Simulation summary

formula, symmetry, system, functional, remark, result, expt.
monoclinic InAlO₃ (indium aluminum oxide), C2/m, "+4.5% uniaxial strain along [001], other dimensions held", DFT (PBEsol), -, average electron effective mass 0.27 m0, -
PdPtGe2, Pmn21, on the lattice of PdNiGe2, rSCAN, -, N(E) within ~0.2 eV of E_F 0.242 states/eV per atom, -
tetragonal BaSc₂Si₂ (barium scandium silicide), P4mm, -, MS2, doubtful: it includes the strain energy of another functional's geometry, ΔH_f -0.37 eV atom⁻¹, -
Sr2Cr4O9F2, C2/m, -, PBE+U, -, ΔH_f -2.52 eV atom⁻¹, -
Fe3Co, Cmmm, -, revPBE, -, N(E) within ~0.2 eV of E_F 0.864 states/eV per atom; mean magnitude of the group velocity on the Fermi surface 3.273 10⁵ m/s; spin polarization around the Fermi energy -1.28 %; largest local spin magnetic moment μ_spin 2.411 μB, -
monoclinic Bi₃SbSeTe₅, Cm, -1% biaxial strain in the (100) plane, PBE+D3(BJ), -, longest Se–neighbour distance in the first coordination sphere 2.898 Å; ε_⊥ (normal to the (100) plane) 1.142 %, -
trigonal InGaAlAs₃ (indium gallium aluminum arsenide), P3m1, -, DFT (PBE), -, ΔH_f -0.33 eV atom⁻¹, -
antifluorite Li₂Te, -, -, rSCAN, -, mean atomic volume 23.2 Å³ per atom, volume = 22.93 Å³/atom (diffraction)
tetragonal Ba₃TaTi₂O₉ (barium tantalum titanium oxide), P4/mmm, "+2% biaxial strain in the (001) plane, other dimensions held", WC, -, N(E) within ~0.4 eV of E_F 0.196 states/eV per atom, -
rhombohedral Bi₂Se₃, -, +2% biaxial strain in the (0001) plane, GFN1-xTB (tight binding), -, mean atomic volume 26.0 Å³ per atom, unstrained Bi2Se3 (R-3m): volume = 28.38 Å³/atom (diffraction)
trigonal AlBN₂, P-3m1, -, optB86b-vdW, -, mean atomic volume 10.7 Å³ per atom, -
tetragonal Pb₂ZrTiO₆ (lead zirconium titanium oxide), P4mm, -, hybrid DFT (HSE06), -, calculated E_gap 3.51 eV, -
trigonal AuGaTe₂ (gold gallium telluride), P-3m1, -, DFT (PBEsol), -, N(E) within ~0.2 eV of E_F 0.432 states/eV per atom; mean magnitude of the group velocity on the Fermi surface 7.551 10⁵ m/s, -
monoclinic SiGe, C2/c, at 0.5 GPa, DFT (r2SCAN), -, cell length a 7.830 Å; b 7.829 Å; lattice constant c 6.777 Å; density 3.942 g/cm3; nearest-neighbor distance averaged over all atoms 2.374 Å; distance from silicon to the closest atom in its first coordination shell 2.350 Å, -
trigonal InAl₅As₂Sb₄, P3m1, -, DFT (r2SCAN), -, ΔH_f -0.33 eV atom⁻¹, -
tetragonal CaBe₂Ge₂ (calcium beryllium germanide), P4/nmm, -, SCAN, doubtful: it includes the strain energy of another functional's geometry, ΔH_f -0.32 eV atom⁻¹, -
orthorhombic Li₂AuF₅ (lithium gold fluoride), Cmcm, -, DFT-LDA, doubtful: it relaxed to a cell whose proportions differ from the given one's by over 8%, mean atomic volume 12.9 Å³ per atom, -
rhombohedral LiAgF₂ (lithium silver fluoride), R-3m, -3% uniaxial strain along [1-100], MACE-MPA-0 (machine-learned potential), -, mean atomic volume 12.5 Å³ per atom, -
orthorhombic Sc₂InAlN₄ (scandium indium aluminum nitride), Pmmm, +1.5% biaxial strain in the (001) plane, DFT (PBEsol), -, reciprocal of the direction-averaged inverse hole effective mass 0.308 m0; strain energy 6.746 meV per atom; average in-plane stress (tensile positive) 6.726 GPa, -
Ta2Mo2Co11Ni, Amm2, -, DFT (PBEsol), -, mean atomic volume 11.3 Å³ per atom, -
orthorhombic MgZnGe₄O₁₀, Amm2, -, rigid-ion Morse (force field), -, mean atomic volume 10.7 Å³ per atom, -
hexagonal Y₂ScAlO₆ (yttrium scandium aluminum oxide), P-6m2, at 6 GPa, DFT (PBEsol), -, volume strain ε_V -3.216 %, -
HfSnSe2Te2, -, "sheet, +3% biaxial strain in its plane", PET-MAD-S 1.6 (machine-learned potential), -, strain energy 14.44 meV per atom; mean in-plane 2D stress (positive = tensile) 1.635 N/m, -
orthorhombic PdS2, Pbca, -, rVV10, -, mean atomic volume 19.8 Å³ per atom, volume = 18.99 Å³/atom (diffraction)